Calculated properties

Compound  Space group  Case  Functional  Remark  Computed smallest direct gap [eV]  measured
tetragonal SrGaAlSe4  P4/nbm  (100) surface plane, 3.8 Å film  HISS  -  3.826  -
tetragonal ordered Sr0.5Ca0.5Te2  P4/nbm  -  r2SCAN  -  1.410  -
tetragonal Pb3Sn2SeTe4  I4/mmm  -  HSE06  -  0.333  -
orthorhombic Ga2AlPAs2  Imm2  (010) surface plane, 4.0 Å film  HSE06@PBE  -  2.484  -
orthorhombic ordered Cd0.5Hg0.5S  Pmc21  (010) surface plane, 7.2 Å film  HSE06  -  1.923  -
orthorhombic Cd3Zn2Se2Te3  Imm2  (010) surface plane, 8.7 Å film  r2SCAN  -  1.606  -
trigonal MgZn2O3  P-3m1  (10-10) surface plane, 7.8 Å film  r2SCAN+D3(BJ)  -  1.325  MgZn2O3 (alloy, P63mc): band gap 3.99 eV (film, optical transmission)
orthorhombic MgZn2S3  Imm2  (010) surface plane, 17.4 Å film  PBEsol  -  2.551  -
triclinic CaSn2S5  P-1  -  HSE06  -  1.740  -
trigonal Zr2TiSe6  P-31m  two-dimensional crystal, 2 layers  rVV10  doubtful: the gap is so narrow that the bands may be crossed or inverted  0.560  -
monoclinic BiSbTe3  P21/m  two-dimensional crystal, 1 layer  HSE06@PBE  -  1.413  -
cubic NaO3Cl  -  (110) surface plane, 9.3 Å film  TASK  doubtful  6.625  -